| crystal | space group | functional | longitudinal sound velocity [km s⁻¹] | transverse sound speed cT [km s⁻¹] | Debye temperature (ΘD) [K] | lab value |
|---|---|---|---|---|---|---|
| cubic VO | - | r2SCAN+rVV10 | 7.53 | 4.18 | 619 | Debye temperature = 614 K |
| B2 CsCl | - | DFT-LDA | 3.13 | 1.78 | 187 | longitudinal speed of sound = 2.839 km/s (CsCl structure, polycrystal, derived from elastic constants and density, VRH average), transverse speed of sound = 1.586 km/s (CsCl type, 298 K, Hill average from single-crystal constants, ultrasonic pulse), Debye temperature = 168 K |
| CsCl-type RhGd | - | optB88-vdW | 3.71 | 1.60 | 196 | Debye temperature = 198 K (CsCl type, polycrystal, calorimetric, heat pulse calorimetry) |
| Na | Im3̄m | r²SCAN | 3.38 | 1.70 | 157 | longitudinal speed of sound = 3310 m/s, or 3.31 km/s (bcc), transverse speed of sound = 1.7 km/s (293 K), Debye temperature = 152.5 K (calorimetric, calorimetry 3-30 K) |
| Mg2Si | Fm-3m | revTPSS | 7.70 | 4.83 | 572 | Debye temperature = 450 K |
| GaNdO₃ | Pnma | optB88-vdW | 6.13 | 3.29 | 477 | Debye temperature = 514.2 K (77 K, from elastic constants, ultrasonic elastic constants) |
| Pd | Fm3̄m | AM05 | 4.75 | 2.09 | 286 | longitudinal speed of sound = 4.68 km/s, transverse speed of sound = 1900 m/s (fcc), Debye temperature = 275 K |
| tellurobismuthite (Bi₂Te₃) | - | GGA-PBEsol | 2.81 | 1.65 | 162 | longitudinal speed of sound = 2600 m/s (bulk reference value), transverse speed of sound = 1.55 km/s (polycrystal, 300 K, resonant ultrasound), Debye temperature = 155 K (calorimetric, low-temperature limit) |
| CoLuC₂ | Amm2 | r²SCAN | 5.94 | 3.38 | 493 | Debye temperature = 444 K (orthorhombic CeNiC2-type, calorimetric, low temperature specific heat) |
| LaFe4Sb12 | Im-3 | AM05 | 4.68 | 2.74 | 322 | longitudinal speed of sound = 4.6 km/s (skutterudite, 298 K, 99% dense), transverse speed of sound = 2.71 km/s (skutterudite, 298 K, 99% dense), Debye temperature = 315 K (skutterudite, 298 K, from elastic constants, 99% dense) |
| α-Sm | - | OFR2 | 2.99 | 1.75 | 179 | longitudinal speed of sound = 2.875 km/s (293 K), transverse speed of sound = 1.64 km/s, Debye temperature = 166 K (rhombohedral) |
| Mo₂BC | Cmcm | DFT-LDA | 8.40 | 4.81 | 736 | Debye temperature = 529 K (orthorhombic, calorimetric, counted per Mo atom only) |